{"formula": "perovskite SrTiO3", "case": "(110) film clamped to the lattice of SrNbO3, space group Cc, pseudocubic axes a ≤ b", "xc": "DFT-PBEsol", "remark": "not checked against measurements", "unit cell parameter a [Å]": 3.921, "cell length b [Å]": 3.921, "cell length c [Å]": 4.009, "V_cell/Z [Å³]": 61.56, "average bond angle at the anions bridging octahedra [deg]": 168.2, "maximum deviation of the cell angles from 90° [deg]": 2.6}
{"formula": "B2 MgAu", "sg": "No. 221", "xc": "DFT-r2SCAN", "unit-cell parameter a [Å]": 3.271, "measured": "a = 3.266 Å (CsCl type (B2))"}
{"formula": "wurtzite AlN with Y on 25% of the cation sites, with the dopants filling whole columns along c", "case": "stress-free, Al36Y12N48 cell", "xc": "DFT-PBEsol", "remark": "not checked against measurements", "a lattice parameter [Å]": 3.288, "c-axis length [Å]": 5.102}
{"formula": "SrHfO3 crystallized in a perovskite lattice", "case": "(001) thin film at a biaxial misfit strain of 0%, Pnma symmetry, a ≤ b in pseudocubic notation", "xc": "DFT-PBEsol", "remark": "not checked against measurements", "unit cell parameter a [Å]": 4.071, "cell length b [Å]": 4.071, "cell length c [Å]": 4.074, "V_cell/Z [Å³]": 67.52, "average bond angle at the anions bridging octahedra [deg]": 156.5, "maximum deviation of the cell angles from 90° [deg]": 0.4}
{"formula": "polar Pca2₁ orthorhombic ZrO2", "case": "-1% biaxial strain in the (111) plane of the film", "xc": "DFT (LDA)", "remark": "not checked against measurements", "a lattice parameter [Å]": 5.191, "b-axis length [Å]": 4.998, "c-axis length [Å]": 5.014}
{"formula": "Y2Ni2In", "sg": "No. 127", "xc": "DFT-r2SCAN", "unit-cell parameter a [Å]": 7.368, "unit cell dimension c [Å]": 3.665}
{"formula": "Ba2Pd5Ge4", "sg": "Cmce", "case": "axes c < a < b", "xc": "DFT-r2SCAN", "unit-cell parameter a [Å]": 11.083, "b-axis length [Å]": 14.214, "unit cell dimension c [Å]": 5.905, "measured": "a = 10.93, b = 14.164, c = 5.881 Å (173 K, diffraction, on the paper's own axes)"}
{"formula": "rutile phase of TiO2", "case": "film orientation: (111), biaxial strain: +0.5%, space group: C2/c, axes: ideal rutile cell with a ≤ b", "xc": "r²SCAN+rVV10", "remark": "not checked against measurements; its symmetry isn't settled", "unit cell parameter a [Å]": 4.600, "cell length b [Å]": 4.600, "cell length c [Å]": 2.950, "V_cell/Z [Å³]": 31.21, "maximum deviation of the cell angles from 90° [deg]": 0.3}
{"formula": "lanthanum-doped wurtzite Al0.83Sc0.17N (2.08% of cation sites)", "case": "cell and ions relaxed to zero stress, single Al39Sc8LaN48 SQS cell", "xc": "DFT-HSE06", "remark": "not checked against measurements", "a lattice parameter [Å]": 3.196, "c-axis length [Å]": 5.034}
{"formula": "polar Pca2₁ phase of ZrO2 with 3.12 cat.% Sr and compensating vacancies on 1.56% of O sites", "case": "(111) thin film under +2% biaxial strain, one quasirandom Zr31SrO63 supercell", "xc": "DFT-PBEsol", "remark": "not checked against measurements", "a lattice parameter [Å]": 5.310, "b-axis length [Å]": 5.097, "c-axis length [Å]": 5.125}
{"formula": "Rh5B4", "sg": "No. 194", "xc": "DFT-r2SCAN", "unit-cell parameter a [Å]": 3.317, "unit cell dimension c [Å]": 20.323, "measured": "a = 3.306, c = 20.394 Å (hexagonal)"}
{"formula": "Gd-substituted Ga0.75Sc0.25N in the rocksalt structure (Gd cation-site fraction 16.7%)", "case": "cell and ions relaxed to zero stress, single Ga28Sc12Gd8N48 SQS cell", "xc": "r²SCAN+rVV10", "remark": "not checked against measurements", "a lattice parameter [Å]": 4.496}